Simulation summary

MoIr (P4/mmm)
functional: r²SCAN
remark: without LO-TO splitting
ω_max(Γ): 167 1/cm

AgSb3S6 (P-1), on the lattice of AgBi3S6
functional: PET-OMAD-S (machine-learned potential)
remark: without LO-TO splitting
ω_max(Γ): 296 1/cm

NbVAl2 (I4/mmm)
functional: r²SCAN
remark: without LO-TO splitting
ω_max(Γ): 351 1/cm

CrCu3 (Pm-3m)
functional: r²SCAN
remark: not the ground state; without LO-TO splitting
ω_max(Γ): 264 1/cm

2H-TaS2 (P63/mmc), +3% uniaxial strain along [1-100], other dimensions held
functional: HSE06+D3(BJ)
remark: without LO-TO splitting
ω_max(Γ): 418 1/cm
experimental value: unstrained TaS2 (2H, P63/mmc): highest zone-centre phonon = 404 cm⁻¹ (single crystal, 300 K, Raman spectroscopy)

Ru4RhAl5 (P4/m)
functional: PET-OMAD-S (machine-learned potential)
remark: without LO-TO splitting
ω_max(Γ): 351 1/cm

TaMoNiAl (F-43m)
functional: GGA-PBEsol
remark: without LO-TO splitting
ω_max(Γ): 300 1/cm

YHfIr2Al (I-4m2)
functional: HSE06
remark: without LO-TO splitting
ω_max(Γ): 334 1/cm